compound, symmetry, functional, result, expt.
4H-SnS2, "P6_3mc, No. 186", r²SCAN+rVV10 and r²SCAN, strongest Raman line 317 cm-1; strongest Raman line percent of area 98; strongest Raman line efficiency 6100 ×10⁻⁹ per cm per sr; total Raman efficiency 6200 ×10⁻⁹ per cm per sr; mean electronic permittivity 6.65, SnS2 (P-3m1): electronic permittivity = 7.6 (in the basal plane)
Lu2O3, "R-3c, No. 167", r²SCAN, strongest Raman line 508 cm-1; strongest Raman line percent of area 34; strongest Raman line efficiency 68 ×10⁻⁹ per cm per sr; total Raman efficiency 200 ×10⁻⁹ per cm per sr; mean electronic permittivity 3.98, Lu2O3 (Ia-3): electronic permittivity = 4
ordered Cd0.5Zn0.5SiP2, "I-4, No. 82", r²SCAN, strongest Raman line 172 cm-1; strongest Raman line percent of area 23; strongest Raman line efficiency 390 ×10⁻⁹ per cm per sr; total Raman efficiency 1700 ×10⁻⁹ per cm per sr; mean electronic permittivity 9.63, -
Ba3ZnTiWO9, "P6_3mc, No. 186", r²SCAN, strongest Raman line 826 cm-1; strongest Raman line percent of area 32; strongest Raman line efficiency 260 ×10⁻⁹ per cm per sr; total Raman efficiency 820 ×10⁻⁹ per cm per sr; mean electronic permittivity 4.36, -
LiTcO4·3H2O, P63mc, r²SCAN+rVV10 and r²SCAN, strongest Raman line 3611 cm-1; strongest Raman line percent of area 19; strongest Raman line efficiency 160 ×10⁻⁹ per cm per sr; total Raman efficiency 840 ×10⁻⁹ per cm per sr; mean electronic permittivity 2.76, -
SiS2, "P2_1/c, No. 14", r²SCAN+rVV10 and r²SCAN, strongest Raman line 407 cm-1; strongest Raman line percent of area 38; strongest Raman line efficiency 620 ×10⁻⁹ per cm per sr; total Raman efficiency 1600 ×10⁻⁹ per cm per sr; mean electronic permittivity 4.36, -
Ag2WS4, "P-42m, No. 111", r²SCAN+rVV10 and r²SCAN, strongest Raman line 226 cm-1; strongest Raman line percent of area 33; strongest Raman line efficiency 1500 ×10⁻⁹ per cm per sr; total Raman efficiency 4500 ×10⁻⁹ per cm per sr; mean electronic permittivity 4.98, -
ordered MgTe0.5S0.5, "I-42d, No. 122", r²SCAN+rVV10 and r²SCAN, strongest Raman line 278 cm-1; strongest Raman line percent of area 67; strongest Raman line efficiency 240 ×10⁻⁹ per cm per sr; total Raman efficiency 360 ×10⁻⁹ per cm per sr; mean electronic permittivity 4.52, -
Rb2SiAs2, "Ibam, No. 72", r²SCAN+rVV10 and r²SCAN, strongest Raman line 61 cm-1; strongest Raman line percent of area 29; strongest Raman line efficiency 700 ×10⁻⁹ per cm per sr; total Raman efficiency 2400 ×10⁻⁹ per cm per sr; mean electronic permittivity 5.48, -
NZP-type CaZr4(PO4)6, -, r²SCAN, strongest Raman line 1012 cm-1; strongest Raman line percent of area 11; strongest Raman line efficiency 37 ×10⁻⁹ per cm per sr; total Raman efficiency 320 ×10⁻⁹ per cm per sr; mean electronic permittivity 2.87, -
Heusler Pd2MnSb, -, r²SCAN, strongest Raman line 89 cm-1, -
Cu3TaTeSe2S, "Cm, No. 8", r²SCAN, strongest Raman line 222 cm-1; strongest Raman line percent of area 27; strongest Raman line efficiency 1600 ×10⁻⁹ per cm per sr; total Raman efficiency 5900 ×10⁻⁹ per cm per sr; mean electronic permittivity 6.88, -
hexagonal KLiSO4, -, r²SCAN, strongest Raman line 1008 cm-1; strongest Raman line percent of area 55; strongest Raman line efficiency 55 ×10⁻⁹ per cm per sr; total Raman efficiency 99 ×10⁻⁹ per cm per sr; mean electronic permittivity 2.19, -
LaAg2BiO2S2, P4mm, r²SCAN, strongest Raman line 110 cm-1; strongest Raman line percent of area 27; strongest Raman line efficiency 1800 ×10⁻⁹ per cm per sr; total Raman efficiency 6600 ×10⁻⁹ per cm per sr; mean electronic permittivity 7.83, -
ordered BeSnAs0.5P1.5, "C2, No. 5", r²SCAN, strongest Raman line 309 cm-1; strongest Raman line percent of area 23; strongest Raman line efficiency 6200 ×10⁻⁹ per cm per sr; total Raman efficiency 27000 ×10⁻⁹ per cm per sr; mean electronic permittivity 10.22, -
hexagonal Y(OH)3, -, r²SCAN, strongest Raman line 3788 cm-1; strongest Raman line percent of area 44; strongest Raman line efficiency 160 ×10⁻⁹ per cm per sr; total Raman efficiency 360 ×10⁻⁹ per cm per sr; mean electronic permittivity 3.13, -
C4H12AgNS5, "Cc, No. 9", r²SCAN+rVV10 and r²SCAN, strongest Raman line 249 cm-1; strongest Raman line percent of area 21; strongest Raman line efficiency 560 ×10⁻⁹ per cm per sr; total Raman efficiency 2700 ×10⁻⁹ per cm per sr; mean electronic permittivity 3.49, -
Cu2MgSiS4, "I-42m, No. 121", r²SCAN, strongest Raman line 283 cm-1; strongest Raman line percent of area 47; strongest Raman line efficiency 1600 ×10⁻⁹ per cm per sr; total Raman efficiency 3500 ×10⁻⁹ per cm per sr; mean electronic permittivity 6.06, -
Mg3SeS2, Cc, r²SCAN, strongest Raman line 292 cm-1; strongest Raman line percent of area 18; strongest Raman line efficiency 9.6 ×10⁻⁹ per cm per sr; total Raman efficiency 52 ×10⁻⁹ per cm per sr; mean electronic permittivity 3.93, -
BaW2TeO9, "P2_1, No. 4", r²SCAN, strongest Raman line 951 cm-1; strongest Raman line percent of area 17; strongest Raman line efficiency 290 ×10⁻⁹ per cm per sr; total Raman efficiency 1700 ×10⁻⁹ per cm per sr; mean electronic permittivity 4.16, -
Ca5SnSe6, "C2/m, No. 12", r²SCAN+rVV10 and r²SCAN, strongest Raman line 158 cm-1; strongest Raman line percent of area 11; strongest Raman line efficiency 92 ×10⁻⁹ per cm per sr; total Raman efficiency 820 ×10⁻⁹ per cm per sr; mean electronic permittivity 6.16, -
AgIn(SeO4)2, "C2/m, No. 12", r²SCAN, strongest Raman line 268 cm-1; strongest Raman line percent of area 29; strongest Raman line efficiency 640 ×10⁻⁹ per cm per sr; total Raman efficiency 2300 ×10⁻⁹ per cm per sr; mean electronic permittivity 3.28, -
Ba3In2O5F2, "I4/mmm, No. 139", r²SCAN, strongest Raman line 121 cm-1; strongest Raman line percent of area 44; strongest Raman line efficiency 81 ×10⁻⁹ per cm per sr; total Raman efficiency 180 ×10⁻⁹ per cm per sr; mean electronic permittivity 3.59, -
orthorhombic BeSiN2, "Pna2_1, No. 33", r²SCAN, strongest Raman line 719 cm-1; strongest Raman line percent of area 41; strongest Raman line efficiency 58 ×10⁻⁹ per cm per sr; total Raman efficiency 140 ×10⁻⁹ per cm per sr; mean electronic permittivity 4.27, -